Computed values

We ran DFT (LDA) on Rb2AgF5 [P4/mmm, #123] and found that its average volume per atom is 17.0 A^3/atom.
We ran DFT-PBEsol on Pt4Co4Ga [I4/mmm] and found that its bulk modulus B is 226 GPa.
When C3H3BrO2 [Cmc21] (at 3 GPa) is calculated with DD-r2SCANH, the computed band gap Eg is 5.22 eV.
We ran TPSS on In2AlBP4 [Amm2, #38] and found that its ΔHf is -0.11 eV atom⁻¹.
We ran DFT-PBEsol on ordered MgS0.5Se0.25Te0.25 [P3m1, #156] and found that its average volume per atom is 25.8 A^3/atom.
We ran OFR2 on SnGe2SeTe2 [P-3m1, #164] (ε_biax = +2% in the (11-20) plane) and found that its computed band gap Eg is 0.00 eV.
We ran optB88-vdW on Fe2Co2Cu5Au3 [Cm] and found that its magnetic moment is 0.73 Bohr magnetons per atom.
When Co6HfTiNbSi6 [Fmm2, #42] is calculated with r2SCAN+rVV10 (remark: doubtful: it includes the strain energy of another functional's geometry), the ΔHf is -0.60 eV atom⁻¹.
We ran rev-vdW-DF2 on super-tetragonal bismuth ferrite (uniaxially strained by -1.2% along [110]) and found that its magnetic moment is 0.00 Bohr magnetons per atom. Experiment gives BiFeO3 (perovskite) a saturation moment per atom of 0.01 μB (in a saturating field, 5 K, weak ferromagnetism of canted antiferromagnet, epitaxial film, SQUID magnetometry).
We ran DFT-PBEsol on SrCaIrAuIn4 [P1] (+2% biaxial strain in the (001) plane) and found that its density of states within about 0.4 eV of the Fermi energy is 0.480 states/eV per atom, its strain energy is 5.249 meV/atom and its mean in-plane stress σ∥ (positive = tensile) is 1.739 GPa.
We ran DFT-r2SCAN on Sr2RhCoSi2 [P-4m2] (+3.6% biaxial strain in the (001) plane) and found that its density of states within about 0.2 eV of the Fermi energy is 0.636 states/eV per atom and its mean in-plane stress σ∥ (positive = tensile) is 4.686 GPa.
We ran HISS on YRuPO [P4/nmm] (+1% biaxial strain in the (001) plane) and found that its density of states within about 0.2 eV of the Fermi energy is 0.229 states/eV per atom.
We ran r2SCAN+D3(BJ) on ZrPt4S4Se6 [P3m1, #156] and found that its ρ is 7.818 g/cm3, its nearest-neighbor distance averaged over all atoms is 2.491 Å, its unit-cell edge length a is 3.668 Å, its lattice parameter c is 26.87 Å and its average Zr-site bond length (6 nearest neighbors) is 2.616 Å.
We ran HSE06+D3(BJ) on C16H8N2 [P-1] and found that its average volume per atom is 10.2 A^3/atom. When C16H8N2 (P-1) is measured, the volume is 10.38 Å³/atom (103 K, diffraction).
We ran DFT-PBEsol on Pt2Ag3 [R-3m, #166] and found that its average volume per atom is 15.7 A^3/atom.
When Pb2Sn3O8 [C2/m, #12] is calculated with r2SCAN-L, the computed band gap Eg is 2.41 eV.